* SrGa4 (I4/mmm): r2SCAN meta-GGA resistivity from phonons at 300 K (in the basal plane) 14.77 μΩ cm, resistivity from phonons at 300 K (along c) 46.83 μΩ cm, electron-phonon coupling constant λ 0.347, electrons' mean free path at 300 K 12.36 nm
* N4 Nb1 Ti3 (Cmmm), keeping the HfTi$_{3}$N$_{4}$ lattice: DFT (PBEsol) calculated band gap 0.00 eV
* B2 Ta1 Ti1 (P4/mmm): MACE-MPA-0 (machine-learned potential) formation energy -0.55 eV/atom
* rock-salt SrSe (Fm-3m), -3% biaxial strain in the (001) plane: GW (G0W0@PBE) calculated band gap 3.28 eV [experimental value: unstrained SrSe (NaCl structure, Fm-3m): band gap = 3.81 eV (2 K, indirect, X-Gamma)]
* Na2 Te1 (Fm$\bar{3}$m): DFT (PBE) volume 33.4 Å³/atom [experimental value: volume = 32.60 Å³/atom (diffraction)]
* Cu2 Mg1 (Fd$\bar{3}$m): PW91 formation energy -0.16 eV/atom [experimental value: formation enthalpy = -35 kJ/mol (C15)]
* rock-salt TiC (Fm-3m), +1.6% biaxial strain in the (110) plane, other dimensions held: MEAM (force field) energy relative to the unstrained cell 9.676 meV/atom, mean in-plane stress, positive in tension 8.659 GPa
* La3YS4 (Pm-3m): DFT (PBEsol) formation energy -2.19 eV/atom
* Mo1 Ta1 W1 (I4mm): DFT (PBEsol) volume 16.1 Å³/atom
* RuIrAgCu (P3m1): PET-MAD-S 1.6 (machine-learned potential) shear modulus (Hill average) 86.88 GPa, Young's modulus (Hill average) 225.2 GPa, elastic constant C11 377.2 GPa, elastic constant C12 137.1 GPa, elastic constant C13 87.90 GPa, elastic constant C33 297.8 GPa
* Al1 N2 Sc1 (P4/mmm): GLLB-SC electron effective mass 0.35 m_e
* c-BP, uniaxial strain ε = +0.8% along [001]: DFT (PBEsol) bulk modulus 166 GPa [experimental value: unstrained BP (zinc blende, F-43m): bulk modulus = 173 GPa (elastic measurements)]
* L10 AuCu, (001) biaxial strain, ε = +1%: PBEsol+D3(BJ) calculated band gap 0.00 eV
* chalcopyrite CuGaS$_{2}$: PW91 calculated band gap 0.84 eV [experimental value: band gap = 2.44 eV (chalcopyrite)]
* face-centered tetragonal In: DFT (PBE) density of states within about 0.4 eV of the Fermi level 0.439 states/eV per atom
* Ca1 I2 (Pnnm): GW (G0W0@PBE) calculated band gap 5.52 eV [experimental value: Ca1 I2 (P-3m1): band gap = 6.0 eV]